Formula; Space group; System; measured; Functional; Remark; Result
LaBC; I4mm; -; -; DFT-r2SCAN; -; "density ρ 4.706 g/cm^3; avg. NN distance r_NN 1.800 Å; average C nearest-neighbor distance 1.384 Å; average B nearest-neighbor distance 1.384 Å"
Fe4Co6MnNi5; Fmmm; -; -; DFT-PBE; -; "density ρ 8.566 g/cm^3; avg. NN distance r_NN 2.471 Å; cell parameter a 6.856 Å; unit-cell parameter b 7.178 Å; unit cell dimension c 14.58 Å; mean nearest-neighbour (NN) distance of nickel for a coordination number of 12 2.508 Å"
NbWS2Se2; P3m1; chlorine replacing sulfur (next to 3 Nb), 1 in every 8 substituted; -; PBE+D3(BJ); -; "cell parameter a 3.283 Å; unit cell dimension c 12.39 Å; average bond length at the dopant site (3 nearest neighbors) 2.546 Å; relative change in mean atomic volume 0.448 %"
ordered Sn0.5Ge0.5 (10-10); P6_3mc; H-passivated thin film, t = 11.2 Å; -; DFT (LDA); -; ionization potential 4.51 eV
rock-salt ScN; Fm-3m; -; -; RPBE; -; "Hill-averaged shear modulus G_H 145.8 GPa; VRH Young's modulus 346.8 GPa; elastic tensor component C11 354.8 GPa; elastic tensor component C12 102.2 GPa; elastic tensor component C44 160.4 GPa; ν_H 0.190"
CoPt3Ni2; P4/mmm; -; -; PET-OMat-S (machine-learned potential); -; "Hill-averaged shear modulus G_H 88.73 GPa; VRH Young's modulus 231.1 GPa; elastic tensor component C11 349.1 GPa; elastic tensor component C12 106.2 GPa; elastic tensor component C13 149.6 GPa; elastic tensor component C33 253.2 GPa"
Y2Sc5N7; C2/m; -; -; PET-MAD-S 1.6+D3(BJ) (machine-learned potential); -; volume 12.1 Å³/atom
MoSeTe; P-6m2; neutral vacant molybdenum site (next to 6 Se), vs. pure elements, 24 atoms/cell; -; DFT (LDA); doubtful; defect formation enthalpy ΔH_f 5.27 eV
TiRuNiAl; P4mm; scandium replacing titanium, Sc doping level: 12.5%; -; DFT-PBEsol; -; "cell parameter a 3.043 Å; unit cell dimension c 5.717 Å; average bond length at the dopant site (14 nearest neighbors) 2.789 Å; relative change in mean atomic volume 0.854 %"
diiron boride; I4/mcm; -; ordered moment = 1.9 μB (tetragonal CuAl2-type, for Fe); WC; -; "electronic DOS in a window of about ±0.4 eV centered on the Fermi energy 0.757 states/eV per atom; electron spin polarization in an energy window around E_F -17.61 %; maximum spin magnetic moment on a single atom 1.874 Bohr magnetons"
Cd3SSe2; Cm; neutral vacant cadmium site (site 4 of 6), vs. pure elements, 36 atoms/cell; -; r2SCAN+D3(BJ); doubtful: it includes the strain energy of another functional's geometry; defect formation enthalpy ΔH_f 4.06 eV
4H-silicon carbide (10-10); P6_3mc; H-passivated thin film, t = 8.0 Å; bulk SiC (cubic, F-43m): smallest direct gap = 6.0 eV (300 K); HSE06@PBE; -; calculated lowest direct bandgap 3.775 eV
BiSbSe3; Cm; two-dimensional structure, 1L nanosheet; -; CHGNet 0.3.0+D3(BJ) (machine-learned potential); -; cleavage energy E_cl 0.47 J m-2
MgCdZn2SeTe3; Pm; -; -; WC; -; electron effective mass m* 0.10 m_e
Sn5ZnO6; Pmm2; -; -; vdW-DF; -; calculated lowest direct bandgap 1.600 eV
Hf2Ti2AlN3; P6_3/mmc; -; -; SevenNet-l3i5 (machine-learned potential); -; "Hill-averaged shear modulus G_H 89.17 GPa; VRH Young's modulus 230.6 GPa; elastic tensor component C11 308.5 GPa; elastic tensor component C12 131.6 GPa; elastic tensor component C13 119.3 GPa; elastic tensor component C33 315.6 GPa"
PdInSn; P3m1; (11-20) surface, 6.8 Å film; -; revPBE; -; electron work function 4.10 eV
niobium diselenide; P6_3/mmc; two-dimensional structure, 2 layers thick; NbSe2 (P63/mmc): work function = 5.9 eV; DFT (LDA); -; electron work function 5.82 eV
ordered SnS1.25Se0.75; R3m; -; -; DFT-r2SCAN; -; volume 25.0 Å³/atom
nickel disilicide (1 1 1); Fm-3m; film thickness 12.6 Å; -; DFT-PBE; -; specific surface energy 0.99 J m-2
2H-molybdenum ditelluride; -; two-dimensional structure, 2 layers thick; -; DFT (LDA); doubtful; harmonic mean of the directional hole effective masses 7.425 m_e
CsPbI2Cl; P4/mmm; -; -; DFT-HSE06; -; calculated band gap 2.10 eV
PtNi2CuAl6; P3m1; cadmium replacing aluminum (next to 6 Ni), 1 in every 18 substituted; -; r2SCAN+rVV10; doubtful; substitution energy 1.52 eV
CoPdGe2 (1 0 0); P2_1; film thickness 14.3 Å; -; DFT-PBEsol; -; "avg. NN distance r_NN 2.377 Å; film thickness t from the outermost nuclear positions 13.44 Å; minimum interatomic distance 2.270 Å"